DFT results

orthorhombic GeS (Pnma), sheet, 2 layers by PBE0@PBE -> ionization potential (IP) 5.62 eV; vs expt.: GeS (orthorhombic (GeS-type, Pnma)): ionisation energy 5.7 eV (photoemission)
CdPbSeTe (P3m1), (11-20) surface, 4.6 Å film by HSEsol -> ionization potential (IP) 5.64 eV
Al2PAs(11-20) surface (R3m, No. 160), 9.9 Å thick layer by PBE+D4 -> ionization potential (IP) 5.46 eV
4H-tin(IV) sulfide, 2D sheet, 3-layer-thick film by revPBE+D3(BJ) (remark: doubtful) -> ionization potential (IP) 6.60 eV; vs expt.: SnS2 (P-3m1): ionisation energy 6.44 eV (single crystal, 300 K, slight surface contamination, possible band bending, XPS)
alpha-GeSe (Pnma), sheet, 2 layers by PBE0@PBE -> ionization potential (IP) 5.13 eV; vs expt.: GeSe (orthorhombic layered, Pnma): ionisation energy 5.48 eV (XPS)
InGaS3 (R32), (10-10) surface, 3.7 Å film by GGA-PBEsol -> ionization potential (IP) 6.29 eV
YScInN3(11-20) surface (P3m1, No. 156), 10.1 Å thick layer by revPBE -> ionization potential (IP) 3.22 eV
InTe (R3m), sheet, 2 layers by PBE+D3(BJ) -> ionization potential (IP) 5.04 eV
CaMg2Sb2 (P-3m1), (0001) surface, 22.7 Å film by RPBE -> ionization potential (IP) 3.84 eV
wurtzite ZnSe (P63mc), (10-10) surface, 7.0 Å film by PBEsol+D3(BJ) -> ionization potential (IP) 5.77 eV; vs expt.: ZnSe (F-43m): ionisation energy 6.82 eV (vacuum-cleaved surface)
InGaN2, (010)-oriented slab, thickness ≈ 12 Å, indices referred to the ordered cell, Y substituted for the outermost In by GGA-PBEsol -> ionization potential (IP) 3.05 eV
AgP2SbSe6 (C2, No. 5), 2D sheet, 2-layer-thick film by r2SCAN+D3(BJ) -> ionization potential (IP) 5.55 eV
γ-lithium aluminum oxide(001) surface, 4.7 Å thick layer by GGA-PBE -> ionization potential (IP) 6.07 eV
BiSbSeTe2 (R3m, No. 160), 2D sheet, 2-layer-thick film by PBE+D3(BJ) (remark: doubtful) -> ionization potential (IP) 4.98 eV
Zr2TiSnN4Cl4 (Fmm2), sheet, 2 layers by HSE06 (remark: doubtful) -> ionization potential (IP) 7.31 eV
Bi2OS2, 2D sheet by GGA-PBEsol -> ionization potential (IP) 5.32 eV
InGa2SbAs2(11-20) surface (P3m1, No. 156), 4.3 Å thick layer by GGA-PBE -> ionization potential (IP) 5.06 eV
Ge2N2O(110) surface (Cmc2_1, No. 36), 4.9 Å thick layer by GGA-PBEsol -> ionization potential (IP) 6.65 eV
orthorhombic tridymite (SiO2) (C2221), (110) surface, 13.2 Å film by LDA -> ionization potential (IP) 6.84 eV; vs expt.: SiO2 (amorphous): ionisation energy 9.4 eV
PbBrI (R3m, No. 160), 2D sheet, 3-layer-thick film by vdW-DF-cx (remark: doubtful) -> ionization potential (IP) 6.88 eV
NbSeSBr2 (C2/m, No. 12), 2D sheet, 2-layer-thick film by revPBE -> ionization potential (IP) 5.38 eV
ZrSn2Se3S3, sheet by HSE03 (remark: doubtful) -> ionization potential (IP) 6.62 eV
gallium antimonide (GaSb), (110) surface, 12.8 Å thick layer by PBE+D3(BJ) -> ionization potential (IP) 4.46 eV; vs expt.: ionisation energy 4.76 eV (single crystal, (110) face, photoelectric threshold)
niningerite (magnesium sulphide), (001) surface, 13.1 Å thick layer by r2SCAN+rVV10 -> ionization potential (IP) 5.81 eV
WMoS4 (Cm, No. 8), 2D sheet, 2-layer-thick film by PBE+D3(BJ) (remark: doubtful) -> ionization potential (IP) 5.26 eV
sodium hexafluoroarsenate (NaAsF6) (Fm-3m, No. 225), (001) surface, 8.1 Å thick layer by PBEsol+D3 -> ionization potential (IP) 9.71 eV
CdSiBi2 (I-42d), (110) surface, 4.6 Å film by GGA-PBEsol -> ionization potential (IP) 4.60 eV
YSc2InN4 (I4/mmm), (100) surface, 7.0 Å film by HSEsol -> ionization potential (IP) 4.19 eV
Mg3ZnS4(11-20) surface (R-3m, No. 166), 5.5 Å thick layer by GGA-PBEsol -> ionization potential (IP) 4.60 eV
InGaS2 (P3m1), sheet, 4 layers by PBE+D3(BJ) (remark: doubtful) -> ionization potential (IP) 6.25 eV
GaTeCl (Pnnm, No. 58), 2D sheet, 1 ML by LDA -> ionization potential (IP) 6.70 eV
In2AlSb3(11-20) surface (P3m1, No. 156), 6.8 Å thick layer by GGA-PBE -> ionization potential (IP) 4.56 eV